Calculated properties

[hybrid DFT (HSE06)] MgGe2Zn4O7 [R3m]: calculated lowest direct bandgap = 1.405 eV
[M05-2X] Na2KPO3S [Cm]: calculated lowest direct bandgap = 8.251 eV
[evGW@r²SCAN] BiLi3S4 [I-42m]: calculated lowest direct bandgap = 3.124 eV
[DSH] TlGeGaF6 [P3]: calculated lowest direct bandgap = 7.966 eV
[DFT-PBEsol] KLi2VO4 [I-42m]: calculated lowest direct bandgap = 3.806 eV
[DD-RSH-CAM] InAl2P3 [I-4m2]: calculated lowest direct bandgap = 2.597 eV
[hybrid DFT (HSE06)] HgMg5S2Se2Te2 [P1]: calculated lowest direct bandgap = 2.279 eV
[r²SCAN0] Ga2B2P3Sb [R3m]: calculated lowest direct bandgap = 2.231 eV
[CAM-B3LYP] AuAgCa2O4 [C2/m]: calculated lowest direct bandgap = 5.596 eV, Voigt–Reuss–Hill shear modulus = 45.84 GPa, polycrystalline Young's modulus (Hill) = 119.9 GPa, Hill-averaged Poisson ratio = 0.308, polycrystalline longitudinal sound velocity = 4.967 km/s, shear sound speed (polycrystalline) = 2.618 km/s
[DFT-PBEsol] CaB2SiO6 [R-3], biaxial ε_∥ = -1%, (11-20) plane: calculated lowest direct bandgap = 5.971 eV
[hybrid DFT (HSE06)] Pb6ZnSTe6 [R3m] (remark: doubtful: the cells may differ in a second way, such as a distortion that only some of them made, so their differences needn't come from the stated change): calculated lowest direct bandgap = 1.110 eV
[hybrid DFT (HSE06)] ZnCu2Sr2O2Se2 [I4/mmm]: calculated lowest direct bandgap = 1.885 eV [observed: band gap = 2.16 eV (powder, diffuse reflectance)]
[hybrid DFT (HSE06)] GaCd2AuTe4 [I-42m]: calculated lowest direct bandgap = 0.815 eV
[DSH] 18R-ZnS: calculated lowest direct bandgap = 3.991 eV [observed: ZnS (F-43m): band gap = 3.7 eV (295 K, optical transmission)]
[mTASK] α-PbO [P4/nmm], +3% biaxial strain in the (110) plane, other dimensions held: calculated lowest direct bandgap = 3.406 eV [observed: unstrained PbO (P4/nmm): smallest direct gap = 2.84 eV (300 K, optical absorption)]
[r²SCANh] Hf2PbSrO6 [Imm2], under uniaxial strain of +1% in the [001] direction: calculated lowest direct bandgap = 4.846 eV